{"compound": "WNb3S7Te", "space_group": "Pm", "method": "r2SCAN+rVV10", "lattice constant a [Å]": 5.787, "lattice constant b [Å]": 3.346, "lattice constant c [Å]": 12.60, "density [g/cm³]": 5.547, "mean distance to the nearest neighbour [Å]": 2.469, "β of the conventional cell [°]": 90.35}
{"compound": "Co1 Pt5 Zn4", "space_group": "P4/mmm", "system": "+0.5% (001) biaxial strain", "method": "r2SCAN+rVV10", "density of states within about 0.2 eV of the Fermi level [states/eV per atom]": 0.322, "spin polarisation near the Fermi level [%]": -30.67, "largest spin moment on one atom [μB]": 2.248}
{"compound": "O3 Pb1 Ru1", "space_group": "Pnma", "system": "under 4 GPa", "method": "DFT-r2SCAN", "net moment [μB/atom]": 0.4}
{"compound": "Au3 Mn1", "space_group": "Pm-3m", "method": "DFT-PBEsol", "remark": "not the ground state", "energy of formation [eV/atom]": 0.0}
{"compound": "Ag1 Al4 Cu1 Ni1 Pt1", "space_group": "Pmmm", "method": "HSE12s", "calculated band gap [eV]": 0.0}
{"compound": "tetragonal MoO₂", "method": "DFT-HSE06", "remark": "doubtful: the cells may differ in a second way, such as a distortion that only some of them made, so their differences needn't come from the stated change", "density of states within about 0.2 eV of the Fermi level [states/eV per atom]": 0.080, "spin polarisation near the Fermi level [%]": 100, "largest spin moment on one atom [μB]": 1.889}
{"compound": "ordered In₁.₅Al₁.₅N₂As", "space_group": "P3m1", "method": "DFT-HSE06", "calculated band gap [eV]": 0.0}
{"compound": "Cd2 Pt1 Sn1", "space_group": "Cmc2₁", "system": "uniaxial [001] strain of +1%, laterally clamped", "method": "DFT-PBEsol", "density of states within about 0.2 eV of the Fermi level [states/eV per atom]": 0.337}
{"compound": "As1 Cr2 Te6", "space_group": "P-31m", "method": "DFT-PBEsol", "volume [Å³/atom]": 25}
{"compound": "ordered Mg₂Sn₀.₅Si₀.₅O₄", "space_group": "P3m1", "system": "+2% [1-100] uniaxial strain", "method": "DFT-HSE06", "calculated smallest direct gap [eV]": 4.767}
{"compound": "Cs3Ag2Cl3IBr", "space_group": "I-4m2", "method": "PET-MAD-S 1.6 (machine-learned potential)", "volume [Å³/atom]": 39}
{"compound": "Cr1 Ir6 Ti1", "space_group": "P4/mmm", "method": "DFT-PBEsol", "density of states within about 0.2 eV of the Fermi level [states/eV per atom]": 0.700, "spin polarisation near the Fermi level [%]": 27.87, "largest spin moment on one atom [μB]": 0.827, "magnetocrystalline anisotropy (positive for an easy axis) [meV/atom]": -0.094, "magnetocrystalline anisotropy per volume (positive for an easy axis) [MJ/m³]": -1.095, "orbital moment of the most magnetic element [μB]": 0.014}
{"compound": "Mo1 Ru8", "space_group": "I4/mmm", "method": "DFT-r2SCAN", "density [g/cm³]": 12.06, "mean distance to the nearest neighbour [Å]": 2.675, "lattice constant a [Å]": 8.090, "lattice constant c [Å]": 3.805, "mean distance from the Mo site to its 12 nearest neighbours [Å]": 2.708}
{"compound": "GaAlAs2", "space_group": "P-4m2", "method": "DFT-PBEsol", "lowest optical phonon at the zone centre (negative if imaginary) [cm⁻¹]": 69.13}
{"compound": "ordered PbMgS₀.₅Se₁.₅", "space_group": "P4mm", "system": "-1.5% (110) biaxial strain", "method": "SG4", "mean electron mass [m_e]": 0.22}
{"compound": "Ge1 Ti1 Y1", "space_group": "I4/mmm", "method": "BEEF-vdW", "volume [Å³/atom]": 21, "experiment": "volume 20.85 Å³/atom (diffraction)"}
{"compound": "Cu1 La2 Ni1", "space_group": "Amm2", "method": "DFT-HSE06", "calculated band gap [eV]": 0.0}
{"compound": "C₁₄H₈S₂", "space_group": "P2₁/c", "method": "r2SCAN+D3(BJ)", "remark": "doubtful: the cell isn't fully relaxed", "hole mass (harmonic mean over directions) [m_e]": 2.633}
{"compound": "Mg4 N1 Sb2", "space_group": "I4/mmm", "method": "PET-OMat-S (machine-learned potential)", "elastic constant C44 [GPa]": 27.46, "Poisson's ratio (Hill average)": 0.296, "longitudinal speed of sound in a polycrystal [km/s]": 4.982, "transverse speed of sound in a polycrystal [km/s]": 2.682, "elastic Debye temperature [K]": 329.6}
{"compound": "Al4 Co1 La2 Ru3", "space_group": "P-4m2", "method": "DFT-PBEsol", "volume [Å³/atom]": 18}
{"compound": "Gd1 Pd2 Si2", "space_group": "I4/mmm", "system": "-1.5% [001] uniaxial strain", "method": "HSE03", "net moment [μB/atom]": 1.4}
{"compound": "WRu5Si4", "space_group": "P4/mmm", "method": "DFT-r2SCAN", "calculated band gap [eV]": 0.0}
{"compound": "TeBr3", "space_group": "Cm", "method": "GLLB-SC", "calculated smallest direct gap [eV]": 3.723}
{"compound": "C₅H₁₀N₂Te₂", "space_group": "C2/c", "method": "HSE06+D3(BJ)", "calculated band gap [eV]": 2.2}
{"compound": "Ni1 Ti2", "space_group": "I4/mcm", "method": "HSE12", "volume [Å³/atom]": 15, "experiment": "Ni1 Ti2 (Fd-3m): volume 14.94 Å³/atom (diffraction)"}
{"compound": "Br1 C3 N1", "space_group": "P2₁/m", "system": "under 3 GPa", "method": "HSE06+D3", "calculated band gap [eV]": 4.3}
{"compound": "Cu1 Nb1 O3", "space_group": "P2₁/c", "system": "+2% (001) biaxial strain", "method": "HSE12s", "calculated smallest direct gap [eV]": 2.271, "median energy of the optical transitions [eV]": 6.347, "experiment": "unstrained Cu1 Nb1 O3 (C2/m): smallest direct gap 2.09 eV (powder, diffuse reflectance)"}
{"compound": "Ge2 Ir7 Si2", "space_group": "P3m1", "method": "LAK", "remark": "doubtful: it includes the strain energy of another functional's geometry", "energy of formation [eV/atom]": -0.1}
{"compound": "Cd1 Pd6 Pt1", "space_group": "P4/mmm", "method": "DFT-r2SCAN", "volume [Å³/atom]": 15}
{"compound": "Rh1 Sn2", "space_group": "Cmce", "method": "DFT-HSE06", "density of states within about 0.4 eV of the Fermi level [states/eV per atom]": 0.290}
{"compound": "La4 Sb1 Sc1 Se2", "space_group": "P2/m", "method": "HISS", "calculated band gap [eV]": 0.0}
{"compound": "Br5 Cl1 Hf1 Rb2", "space_group": "I4mm", "method": "rev-vdW-DF2", "remark": "doubtful", "hole mass (harmonic mean over directions) [m_e]": 1.041}